Formula  Space group  System  Functional  Result  measured
Ta2Ni3Pt3  P21/m, No. 11  -  r²SCAN  net transport spin polarization along the majority-spin direction 0.0 %; lowest plasma frequency ωp along any direction 1.98 eV; largest plasma energy ħω_p along any direction 3.02 eV; electron mean free path–resistivity product λρ_0 23.8 10⁻¹⁶ Ω m²; resistivity times electron mean free path along the axis where the product is smallest 17.6 10⁻¹⁶ Ω m²; resistivity × electron MFP, worst axis 37.6 10⁻¹⁶ Ω m²  -
H5IO3  Pna21, No. 33  -  r2SCAN+D4  density 2.32 g/cm^3; formation energy with respect to competing phases 44 meV per atom  -
SrThO3  R3c  -  r²SCAN  density 7.04 g/cm^3; formation energy with respect to competing phases 83 meV per atom; cohesion energy 6.88 eV per atom  SrThO3 (orthorhombic perovskite, Pnma): density 7.07 g/cm³ (theoretical density)
Cs3HgBr5  I4/mcm, No. 140  -  r²SCAN  ε∞ 3.07  -
LuCrC2  Pnma  -  a learned potential, quasi-harmonic to first order, on a structure that the potential relaxed and DFT didn't  average linear thermal expansion coefficient at room temperature (machine-learning potential) 7.2 ×10⁻⁶ K⁻¹; linear thermal expansivity α averaged over 300–1000 K with a machine-learned force field 8.6 ×10⁻⁶ K⁻¹; average Grüneisen parameter at room temperature from a machine-learning potential 1.59; MLIP-predicted isochoric thermal pressure coefficient at room temperature 4.45 MPa/K; lattice thermal expansion coefficient (1/a)(da/dT) at room temperature with an ML potential -0.4 ×10⁻⁶ K⁻¹; linear thermal expansion coefficient along the b axis at room temperature from a machine-learned potential 16.8 ×10⁻⁶ K⁻¹  -
MgPdP  F-43m, No. 216  -  r²SCAN  density 5.28 g/cm^3; formation energy with respect to competing phases 156 meV per atom; cohesion energy 3.62 eV per atom; D(EF) 0.46 per eV per atom  -
rock-salt lead monotelluride  -  -  GGA-PBEsol  density 8.32 g/cm^3  density 8.16 g/cm³ (given as specific gravity)
Pb3BiCuSnTe6  P63, No. 173  -  r²SCAN  cell volume per atom 34.6 A^3/atom  -
Li3Hg3Nb2O4  P-3m1, No. 164  -  r2SCAN with the coupling to phonons  γ (r2SCAN) 2.72 mJ/(mol K²)  -
K4AuBi3  C2, No. 5  non-spin-polarized  r2SCAN+rVV10  cell volume per atom 37.6 A^3/atom  -
In4Ge5Se4Br2  R-3m  -  r2SCAN+rVV10  density 5.19 g/cm^3; formation energy with respect to competing phases 60 meV per atom; cohesion energy 3.43 eV per atom  -
NaZnP  P4/nmm, No. 129  temperature: 300, grain: 50  Boltzmann equation in PET-MAD, on a structure that the potential relaxed and DFT didn't  proportion of lattice thermal conductivity due to interband phonon tunnelling at room temperature (Boltzmann transport, machine-learned interatomic potential) 4 %; 4ph share of the total scattering rate of heat-carrying phonons at room temperature (phonon BTE with an ML potential) 8 %; κ-weighted median phonon MFP (MLIP, BTE, 300 K) 15.6 nm; direction-averaged κL for 50 nm grains at room temperature from the phonon BTE with an MLIP 2.28 W/m-K  -
NiRu2Be2Ge  P-3m1, No. 164  -  phonons alone in r2SCAN, at 300 K  electron MFP at room temperature from r²SCAN 9.7 nm  -
CuSi2P3  Imm2  -  r2SCAN+rVV10  density 3.32 g/cm^3; formation energy with respect to competing phases 5 meV per atom; cohesion energy 4.33 eV per atom  -
LaTe2O5Cl  P-1, No. 2  -  r2SCAN+rVV10  density 5.31 g/cm^3; cohesion energy 4.73 eV per atom  -
Li2MgAl  F-43m, No. 216  -  r²SCAN  computed band gap 0.00 eV  -
SrBi5  P4/mmm, No. 123  -  r²SCAN  solar absorptance of a flat surface 19 %; localized surface plasmon resonance quality factor −ε1/ε2 at 633 nm 1.45; reflectance at 633 nm 80 %; light transmittance τv of a layer of thickness 10 nm under daylight illumination 25 %  -
LaBiMn2O6  R3, No. 146  -  r²SCAN  density 7.62 g/cm^3; formation energy with respect to competing phases 27 meV per atom; cohesion energy 5.31 eV per atom  -
InSnBr3  R3c, No. 161  -  r2SCAN+rVV10  computed band gap 2.77 eV  -
KLiO  Cmce, No. 64  -  HSE  cell volume per atom 14.7 A^3/atom  -
cubic perovskite BaNbO3  Pm-3m, No. 221  -  r²SCAN  unscreened plasma frequency ωp from the r²SCAN functional 4.67 eV; ρ(300 K) for 8 nm × 8 nm wire from r2SCAN 20.6 micro-ohm cm; Ziman resistivity ρe-ph at T = 77 K (r²SCAN) 0.51 micro-ohm cm; temperature coefficient of the phonon-limited resistivity at room temperature in r2SCAN 0.50 % per K; Drude mean free time of electrons at room temperature from the r2SCAN functional 22.6 fs; maximum-to-minimum directional resistivity ratio from the r²SCAN functional 1  -
Hg(CN)2  I-42d, No. 122  -  r2SCAN+rVV10  static relative permittivity 7.9  -
BaAl2Si2  I4/mmm  -  GGA-PBEsol  cell volume per atom 21.3 A^3/atom  BaAl2Si2 (Pnma): volume 23.12 Å³/atom (10 K, diffraction)
KTlC4  Immm, No. 71  -  r2SCAN+rVV10, for the best-conducting or the mean polarisation  lowest plasmon excitation energy (polarization-averaged or polarized along the best-conducting direction) 3.20 eV  -